{"formula": "PdInBi", "sg": "P63mc", "xc": "PET-OMat-S (machine-learned potential)", "atomic volume [Å3/atom]": 25.3}
{"formula": "LaScNi2", "sg": "Amm2", "xc": "DFT-r2SCAN", "atomic volume [Å3/atom]": 19.3}
{"formula": "ordered Sn0.5Ge0.5", "sg": "P63mc", "case": "-1% strain applied along the [0001] axis", "xc": "DFT-r2SCAN", "atomic volume [Å3/atom]": 28.5}
{"formula": "ordered Si0.5Sn0.5", "sg": "Imm2", "case": "-4.5% strain applied along the [001] axis", "xc": "SCAN+rVV10", "atomic volume [Å3/atom]": 27.7}
{"formula": "RuGe", "sg": "Pm-3m", "xc": "DFT (LDA)", "atomic volume [Å3/atom]": 13.2}
{"formula": "ordered Mg0.5Zn0.5O", "sg": "R3m", "xc": "DFT-r2SCAN", "atomic volume [Å3/atom]": 11.8}
{"formula": "GaBiO4", "sg": "Cmmm", "xc": "SevenNet-l3i5 (machine-learned potential)", "atomic volume [Å3/atom]": 12.4}
{"formula": "2H-tungsten diselenide", "sg": "P63/mmc", "case": "-2% strain applied along the [0001] axis", "xc": "DFT (LDA)", "atomic volume [Å3/atom]": 19.2, "expt.": "unstrained WSe2 (P63/mmc): volume 20.15 Å³/atom (diffraction)"}
{"formula": "perovskite lanthanum scandate", "case": "ε_biax = +1.6% in the (001) plane", "xc": "r²SCAN+SOC", "atomic volume [Å3/atom]": 13.6, "expt.": "unstrained LaScO3 (Pnma): volume 13.31 Å³/atom (diffraction)"}
{"formula": "MgAg2Al2", "sg": "C2/m", "case": "at 4.5 GPa", "xc": "DFT (LDA)", "atomic volume [Å3/atom]": 16.0}
{"formula": "In3Cr2NiO6", "sg": "C2/m", "xc": "PET-OMat-S (machine-learned potential)", "remark": "not the ground state", "atomic volume [Å3/atom]": 13.2}
{"formula": "ordered YSc0.5In0.5N2", "sg": "Cmmm", "xc": "DFT-PBEsol", "atomic volume [Å3/atom]": 13.2}
{"formula": "Hf3ZrCN3", "sg": "Pm-3m", "xc": "DFT-r2SCAN", "atomic volume [Å3/atom]": 11.9}
{"formula": "Mg4CuZn", "sg": "I422", "xc": "DFT-HSE06", "atomic volume [Å3/atom]": 19.1}
{"formula": "ordered Sc0.25In0.5Al0.25N", "sg": "Cmmm", "case": "at 6 GPa", "xc": "DFT-PBEsol", "atomic volume [Å3/atom]": 11.0}
{"formula": "CaMg2AsP", "sg": "P3m1", "case": "superlattice period 3 + 3", "xc": "DFT-PBEsol", "atomic volume [Å3/atom]": 22.0}
{"formula": "B5P2As2Sb", "sg": "R3m", "xc": "MACE-MPA-0 (machine-learned potential)", "atomic volume [Å3/atom]": 13.9}
{"formula": "AgLa2Y", "sg": "P4mm", "xc": "rMS-RPBEl", "atomic volume [Å3/atom]": 31.0}
{"formula": "W2IrRh", "sg": "Pmm2", "xc": "PET-OMat-S (machine-learned potential)", "atomic volume [Å3/atom]": 15.1}
{"formula": "Li2O (lithium oxide)", "sg": "P42/mnm", "case": "ε_biax = +3% in the (001) plane", "xc": "rigid-ion Morse (force field)", "atomic volume [Å3/atom]": 10.4, "expt.": "unstrained Li2O (Fm-3m): volume 8.19 Å³/atom (diffraction)"}
{"formula": "NaLiTiTeO6", "sg": "R3", "xc": "r²SCAN+D3(BJ)-ATM", "atomic volume [Å3/atom]": 11.5}
{"formula": "VOCl2Br", "sg": "C2/m", "xc": "rVV10", "atomic volume [Å3/atom]": 21.4}
{"formula": "V3Fe", "sg": "Pm-3n", "case": "ε_biax = -0.75% in the (001) plane", "xc": "TM", "atomic volume [Å3/atom]": 12.2}
{"formula": "KAgSnCl6", "sg": "P312", "xc": "DFT-HSE06", "atomic volume [Å3/atom]": 31.0}
{"formula": "Pb3Ge5", "sg": "Amm2", "case": "ε_biax = +2.25% in the (010) plane", "xc": "PET-OMat-S (machine-learned potential)", "remark": "doubtful: it relaxed to a cell whose proportions differ from the given one's by over 8%", "atomic volume [Å3/atom]": 31.3}
{"formula": "SnGeSi6", "sg": "Pm", "xc": "r²SCAN+SOC", "atomic volume [Å3/atom]": 22.0}
{"formula": "delafossite CuAlO2", "sg": "R-3m", "xc": "MS-PBEl", "atomic volume [Å3/atom]": 10.1, "expt.": "volume 10.04 Å³/atom (diffraction)"}
{"formula": "trigonal selenium", "sg": "P3121", "xc": "rev-vdW-DF2", "atomic volume [Å3/atom]": 25.2, "expt.": "volume 27.26 Å³/atom (diffraction)"}
{"formula": "EuMg6In2", "sg": "P4/mmm", "xc": "DFT-PBEsol", "atomic volume [Å3/atom]": 24.7}
{"formula": "Rh2B3", "sg": "P63/mmc", "xc": "PET-OMat-S (machine-learned potential)", "atomic volume [Å3/atom]": 9.7}
{"formula": "rutile germanium dioxide", "case": "+2% strain applied along the [001] axis", "xc": "PET-OMat-S (machine-learned potential)", "atomic volume [Å3/atom]": 9.8, "expt.": "unstrained GeO2 (P42/mnm): volume 9.26 Å³/atom (diffraction)"}
{"formula": "HfPd6Zn", "sg": "P4/mmm", "xc": "DFT (LDA)", "atomic volume [Å3/atom]": 14.4}